{"compound": "hexagonal GaScN2", "space_group": "P-6m2", "method": "DFT-PBEsol", "mass per unit volume [g/cc]": 4.878, "average nearest-neighbor distance ⟨dNN⟩ [Å]": 2.043, "a [Å]": 3.538, "c lattice constant [Å]": 4.480, "average of the 3 shortest interatomic distances from the Sc site [Å]": 2.043}
{"compound": "Hf5B4N", "space_group": "R-3m", "method": "MACE-MPA-0 (machine-learned potential)", "elastic stiffness coefficient c44 [GPa]": 138.7, "Poisson's ratio (Voigt–Reuss–Hill average)": 0.271, "aggregate compressional wave velocity VP [km/s]": 5.198, "vt (polycrystal) [km/s]": 2.916, "θD from the mean sound velocity [K]": 403.1}
{"compound": "LuYAl2O6", "space_group": "Imm2", "method": "r2SCAN+D3(BJ)", "remark": "without LO-TO splitting", "highest phonon wavenumber at q = 0 (without LO–TO splitting) [cm⁻¹]": 788}
{"compound": "CSi3O8", "space_group": "Cmmm", "method": "DFT-PBE", "remark": "doubtful: it includes the strain energy of another functional's geometry", "E_f [eV per atom]": -1.62}
{"compound": "tetragonal SiO2", "space_group": "I41/amd", "system": "-0.8% uniaxial strain along [100]", "method": "non-SCC DFTB (tight binding)", "mean atomic volume [Å^3/atom]": 8.2, "lab value": "unstrained SiO2 (P3121): volume 12.56 Å³/atom (diffraction)"}
{"compound": "monoclinic SnCSi2O8", "space_group": "C2", "system": "at 4 GPa", "method": "PBE0@PBE", "theoretical minimum direct energy gap [eV]": 5.574}
{"compound": "trigonal IrNi2Si6", "space_group": "P-3m1", "method": "PET-OMat-S (machine-learned potential)", "K0 [GPa]": 154}
{"compound": "cubic AlP", "method": "PBE0@PBE", "theoretical minimum direct energy gap [eV]": 4.959, "lab value": "smallest direct gap 3.62 eV (zincblende, 298 K)"}
{"compound": "triclinic PdFe3F8", "space_group": "P1", "method": "DFT-r2SCAN", "max. atomic spin moment ms [Bohr magnetons]": 3.810}
{"compound": "WMoO6", "space_group": "P21/m", "system": "+3% biaxial strain in the (001) plane, other dimensions held", "method": "DFT-PBE", "remark": "doubtful", "strain energy Es [meV atom⁻¹]": 27.95}
{"compound": "ZrNbO4", "space_group": "P-4m2", "system": "+1.5% biaxial strain in the (001) plane", "method": "DFT-PBEsol", "mean atomic volume [Å^3/atom]": 10.9}
{"compound": "WSSe", "system": "sheet, +2% biaxial strain in its plane", "method": "DFT-PBE", "average nearest-neighbor distance ⟨dNN⟩ [Å]": 2.479, "thickness t measured between outermost atomic centres [Å]": 3.206, "shortest bond length from W to its first coordination sphere [Å]": 2.442, "maximum distance from W to its first-shell neighbors [Å]": 2.554}
{"compound": "MoSe2", "system": "two-dimensional crystal, +2.25% biaxial strain in its plane", "method": "DFT-r2SCAN", "theoretical E_gap [eV]": 1.24}
{"compound": "ilmenite ZnSnO3", "system": "+3% biaxial strain in the (0001) plane", "method": "rigid-ion Morse (force field)", "remark": "without LO-TO splitting", "highest phonon wavenumber at q = 0 (without LO–TO splitting) [cm⁻¹]": 726}
{"compound": "TiIr3O8", "space_group": "C2/m", "method": "DFT-PBE", "E_f [eV per atom]": -1.39}
{"compound": "HfSiC2", "space_group": "P3m1", "method": "DFT-PBEsol", "theoretical minimum direct energy gap [eV]": 1.044}
{"compound": "tetragonal Sc3Ga2N5", "space_group": "I4/mmm", "system": "on the lattice of Sc3Al2N5", "method": "DFT-PBEsol", "theoretical minimum direct energy gap [eV]": 0.242}
{"compound": "tetragonal HfO2", "method": "DFT-PBE", "mean atomic volume [Å^3/atom]": 11.3, "lab value": "HfO2 (P21/c): volume 11.53 Å³/atom (diffraction)"}
{"compound": "tetragonal Ga2Al2PAs3", "space_group": "P-4m2", "method": "DFT-PBE", "E_f [eV per atom]": -0.44}
{"compound": "tetragonal ZrHfSe4", "space_group": "P-4m2", "method": "revPBE", "mean atomic volume [Å^3/atom]": 24.5}
{"compound": "trigonal ZnSiN2", "space_group": "P3m1", "system": "at 5 GPa", "method": "PET-OMat-S (machine-learned potential)", "mean atomic volume [Å^3/atom]": 10.5}
{"compound": "tetragonal Hg6STe5", "space_group": "P-4m2", "method": "PET-MAD-S 1.6 (machine-learned potential)", "mean atomic volume [Å^3/atom]": 33.8}
{"compound": "SnPb3SSe2Te", "space_group": "Fmm2", "method": "DFT-PBEsol", "E − E(Pmmm ordering) [meV atom⁻¹]": 6.311}
{"compound": "KBiO2", "space_group": "R-3m", "method": "rev-vdW-DF2", "mean atomic volume [Å^3/atom]": 17.5, "lab value": "KBiO2 (C2/c): volume 18.92 Å³/atom (diffraction)"}
{"compound": "PbSi3Ge4", "space_group": "P3m1", "method": "DFT-PBEsol", "E_f [eV per atom]": 0.17}
{"compound": "SiGe", "space_group": "P-3m1", "system": "+3% biaxial strain in the (0001) plane", "method": "DFT-HSE06", "remark": "doubtful: the step to a band edge, which was taken from another method's bands, may not hold here", "theoretical E_gap [eV]": 0.27, "lab value": "Si0.5Ge0.5 (alloy, amorphous): optical gap 1.45 eV (film, hydrogenated a-Si,Ge:H, about 50 at.% Ge, glow discharge, Tauc plot)"}
{"compound": "cubic Al4SbP3", "space_group": "P-43m", "system": "-1% uniaxial strain along [001]", "method": "GFN1-xTB (tight binding)", "remark": "without LO-TO splitting", "highest phonon wavenumber at q = 0 (without LO–TO splitting) [cm⁻¹]": 386}
{"compound": "2H-WSe2", "system": "-3.6% biaxial strain in the (0001) plane", "method": "r2SCAN+D3(BJ)-ATM", "remark": "without LO-TO splitting", "highest phonon wavenumber at q = 0 (without LO–TO splitting) [cm⁻¹]": 319, "lab value": "unstrained WSe2 (P63/mmc): highest zone-centre phonon 310 cm⁻¹ (resonant Raman scattering)"}
{"compound": "hexagonal TiS2", "space_group": "P63/mmc", "system": "at 4 GPa", "method": "DFT-PBE", "remark": "doubtful: it includes the strain energy of another functional's geometry", "enthalpy difference with respect to the P42/nmc structure [meV atom⁻¹]": -171.4}
{"compound": "tetragonal Ba2TiSnO6", "space_group": "P4/mmm", "method": "DFT (LDA)", "theoretical E_gap [eV]": 1.85}
{"compound": "FeCoO4", "system": "two-dimensional crystal, +2% biaxial strain in its plane", "method": "MACE-MPA-0 (machine-learned potential)", "strain energy Es [meV atom⁻¹]": 6.475, "average in-plane stress (tensile positive) [N/m]": 2.068}
{"compound": "CrCoSeTe", "system": "sheet", "method": "DFT-PBE", "remark": "doubtful", "magnetization M [μB/atom]": 0.27}